Crystal & Symmetry & System & experiment & Functional & Remark & Result \\
\hline
triclinic YScTl2Se4 & P-1, no. 2 & P2/m ordering & - & PET-MAD-S 1.6 (machine-learned potential) & - & cell volume per atom 27.7 Å³ per atom \\
trigonal CrPtGa & P3m1, no. 156 & - & - & DFT-r2SCAN & - & magnetic moment 1.35 Bohr magnetons per atom \\
cubic Sn3P4 & P-43m, no. 215 & (111)-plane biaxial strain: +0.8% & - & mBJ & - & photon energy at which the absorption coefficient reaches 10 μm⁻¹ 1.887 eV; reflectance at 589 nm 38.77 %; refractive index at a wavelength of 589 nm 4.147; k at 589 nm 0.774; refractive index at a wavelength of 193 nm 1.265; k at 193 nm 2.535 \\
monoclinic CsIBr & Cm, no. 8 & - & - & DFT-PBEsol & - & computed minimum vertical band gap 1.575 eV \\
hexagonal UFe3B2 & P6/mmm, no. 191 & (0001)-plane biaxial strain: +3% & unstrained UFe3B2 (P6/mmm): volume 11.04 Å³/atom (diffraction) & CHGNet 0.3.0 (machine-learned potential) & - & cell volume per atom 10.9 Å³ per atom \\
Cu5Ge & C2/m & -3.6% biaxial strain in the (100) plane & - & MACE-MPA-0 (machine-learned potential) & - & cell volume per atom 12.1 Å³ per atom \\
carbon dioxide-III & Cmce, no. 64 & - & CO2 (Pa-3): volume 14.82 Å³/atom (150 K, diffraction) & r2SCAN+D3(BJ) & doubtful: two programs disagree under rVV10 & cell volume per atom 13.9 Å³ per atom \\
Fe5Co2Pt & R3m & on the lattice of Fe5Co2Ni & - & HISS & - & computed band gap 0.00 eV \\